Computed values

| crystal | space group | case | method | remark | result | expt. |
|---|---|---|---|---|---|---|
| Cr₂AsPS₈ | - | free-standing 2D crystal | r2SCAN meta-GGA | - | maximum local spin moment 2.994 Bohr magnetons; enthalpy of mixing from the two-dimensional end members CrPS₄ and CrAsS₄ of the same structure type 2.659 meV per atom | - |
| MnVN | I4₁md | - | DFT-LDA | - | maximum local spin moment 1.431 Bohr magnetons | - |
| CrNiO₄ | Cmcm | - | DFT (PBEsol) | - | maximum local spin moment 1.388 Bohr magnetons | - |
| Al₁₆As₄PN₁₁ | I4̄2m | - | SCAN | doubtful: the moment doesn't fit the electron count, so bands are partly filled on this k-mesh | maximum local spin moment 0.103 Bohr magnetons | - |
| MnFeTe2 | P-3m1 | (10-10) surface, 14.4 Å film | DFT (PBE) | - | maximum local spin moment 3.632 Bohr magnetons | - |
| cubic Sc₂O₃ | - | neutral interstitial Sc, 40 atoms/cell | DFT (PBE) | - | maximum local spin moment 0.228 Bohr magnetons | - |
| WNiPb₂O₆ | Fm3̄m | - | DFT (PBEsol) | - | maximum local spin moment 1.587 Bohr magnetons | - |
| CoBr₂ | - | free-standing 2D crystal | DFT-LDA | - | maximum local spin moment 2.359 Bohr magnetons | - |
| Al₂GeSiO₇ | Cm | F at the O position (site 5 of 5), x_F = 14.3% | HSE06@PBE | doubtful: differences from other cells or methods may come from unequal k-meshes, smearings or other settings | maximum local spin moment 0.244 Bohr magnetons | - |
| Mg₃NH₃ | Pm3̄m | neutral vacancy on the H sublattice, 56 atoms/cell | DFT (PBEsol) | - | maximum local spin moment 0.023 Bohr magnetons | - |
| MnBi2Te4 | R-3m | - | DFT (PBEsol) | - | maximum local spin moment 4.285 Bohr magnetons | ordered moment = 4.04 μB (for Mn, 10 K, neutron powder diffraction) |
| V₂ZrHfS₈ | P1 | - | DFT-LDA | - | maximum local spin moment 1.145 Bohr magnetons | - |
| CuCs₂F₆ | Fm3̄m | - | DFT-LDA | - | maximum local spin moment 0.491 Bohr magnetons | - |
| diaboleite (H₄Pb₂CuO₄Cl₂) | - | - | PBE+U | - | maximum local spin moment 0.713 Bohr magnetons | - |
| VWS₃Se | P3m1 | - | HSE03 | - | maximum local spin moment 0.998 Bohr magnetons | - |
| VMnO₄ (100) | Pmn2₁ | 5.7 Å thin film | WC | - | maximum local spin moment 3.732 Bohr magnetons | - |
| YN | - | (001)-oriented slab, roughly 7 Å in thickness, outermost Y sites occupied by Gd | DFT (PBEsol) | - | maximum local spin moment 6.791 Bohr magnetons | - |
| Mg4CdCuO6 | P2/m | - | DFT-LDA | - | maximum local spin moment 0.551 Bohr magnetons | - |
| Cu₂CeSiGe | I4mm | - | DFT (PBEsol) | - | maximum local spin moment 0.224 Bohr magnetons | - |
| SnVO₄ | Cmmm | - | HSE06 hybrid DFT | - | maximum local spin moment 1.012 Bohr magnetons | - |
| InGdN₂ (112̄0) | R3̄m | 3.5 Å thin film | r2SCAN meta-GGA | - | maximum local spin moment 6.770 Bohr magnetons | - |
| SnMnSr₂O₆ | P3̄m1 | - | HSE06 hybrid DFT | - | maximum local spin moment 3.023 Bohr magnetons | - |
| MgMnTe2 | P3m1 | - | DFT (PBE) | - | maximum local spin moment 4.269 Bohr magnetons | - |
| rutile CrO₂ (001) | - | 5.8 Å thin film | WC | - | maximum local spin moment 2.684 Bohr magnetons | - |
| H₄Pb₂CuO₄Br₂ | P4mm | - | DFT (PBEsol) | - | maximum local spin moment 0.607 Bohr magnetons | - |
| α-TiBr₃ | - | free-standing 2D crystal, 2 ML | r2SCAN+rVV10 | - | maximum local spin moment 0.892 Bohr magnetons | - |
| Cu2CoSnS4 | I-42m | - | DFT-LDA | - | maximum local spin moment 1.762 Bohr magnetons | - |
| β-Ge3N4 | P63/m | neutral Ge vacancy, 28-atom cell | DFT (PBE) | doubtful | maximum local spin moment 0.667 Bohr magnetons | - |
| EuS (001) | Fm3̄m | 11.4 Å thin film | DFT (PBE) | - | maximum local spin moment 6.770 Bohr magnetons | - |
| B1 BaS | - | P at the S position, 1 in every 16 substituted | DFT (PBEsol) | - | maximum local spin moment 0.287 Bohr magnetons | - |
| MnCsI₃ | P6₃/mmc | - | r2SCAN meta-GGA | - | maximum local spin moment 4.461 Bohr magnetons | ordered moment = 3.7 μB (for Mn, at a low temperature, by neutron scattering) |
| GaInSe₂ | - | Zn at the In position in a sheet, 1 in every 9 substituted | r2SCAN meta-GGA | - | maximum local spin moment 0.097 Bohr magnetons | - |